First-principles data

Ba6PbCo2W3O18 (P-3m1) was studied in r2SCAN meta-GGA, where its volume per atom equals 14.4 Å^3/atom.
Within r2SCAN meta-GGA, Sr7Ag2O12 (R32) is found to have a volume per atom of 15.3 Å^3/atom.
Within DFT (PBEsol), SnV16S24 (P-1) is found to have a volume per atom of 15.9 Å^3/atom.
Zn2SnGeN4 (Pmn21) was studied in r2SCAN+rVV10, where its volume per atom equals 12.2 Å^3/atom.
DyTaO4 (C2/c) was studied in r2SCAN meta-GGA, where its volume per atom equals 12.2 Å^3/atom. In the lab, DyTaO4 (P2/c) shows a volume of 12.36 Å³/atom (diffraction).
Within r2SCAN+rVV10, CdAlSbSe (R3m) is found to have a volume per atom of 28.6 Å^3/atom.
Within r2SCAN meta-GGA, Pd3Pb3Bi4 (Cmcm) is found to have a volume per atom of 26.6 Å^3/atom.
La2Sc2SnGeO (C2/m) was studied in r2SCAN meta-GGA, where its volume per atom equals 23.2 Å^3/atom.
Li3V(SO4)3 (P-1) was studied in r2SCAN meta-GGA, where its volume per atom equals 11.7 Å^3/atom.
Within r2SCAN+U, YNiWO6 (Pna21) is found to have a volume per atom of 11.3 Å^3/atom.
Zr4O6(OH)4·H2O (C2/c) was studied in r2SCAN meta-GGA, where its volume per atom equals 9.5 Å^3/atom.
Within r2SCAN meta-GGA, Ir5HgPb2Sn4 (P-3m1) is found to have a volume per atom of 21.3 Å^3/atom.
La3Ga5SiO14 (P3) was studied in r2SCAN meta-GGA, where its volume per atom equals 12.8 Å^3/atom.
Within r2SCAN+rVV10, Hg2Cd3O4(OH)Cl (C2/m) is found to have a volume per atom of 15.2 Å^3/atom.
Within r2SCANh, β-BaZn2As2 is found to have a volume per atom of 23.1 Å^3/atom. As measured, BaZn2As2 (Pnma) has a volume of 23.19 Å³/atom (diffraction).
Within B3LYP, Ba15LaAcSn15O48 (R3m) is found to have a volume per atom of 14.8 Å^3/atom.
La2CoO4 (I4/mmm) was studied in HSE06 hybrid DFT, where its volume per atom equals 14.5 Å^3/atom. Experimentally, La2CoO4 (Cmce) has a volume of 13.50 Å³/atom (diffraction).
Within r2SCAN meta-GGA, Ti3Mo2N6 (R-3m) is found to have a volume per atom of 10.3 Å^3/atom.
CuAlSiTe4 (I-4) was studied in r2SCAN+rVV10, where its volume per atom equals 29.1 Å^3/atom.
Within r2SCAN meta-GGA, Fe3Ga2 (R-3m) is found to have a volume per atom of 12.7 Å^3/atom.
Within r2SCAN meta-GGA, K2Mg2BiSb (P4mm) is found to have a volume per atom of 32.8 Å^3/atom.
MgCu3Zn3 (I-43m) was studied in r2SCAN meta-GGA, where its volume per atom equals 14.0 Å^3/atom.
BaLaSc6Au8Ge8 (P3) was studied in r2SCAN meta-GGA, where its volume per atom equals 20.4 Å^3/atom.
Within DFT-LDA, TaGe2 (Pnma) is found to have a volume per atom of 16.2 Å^3/atom. Measurements on TaGe2 (P6222) find a volume of 15.79 Å³/atom (diffraction).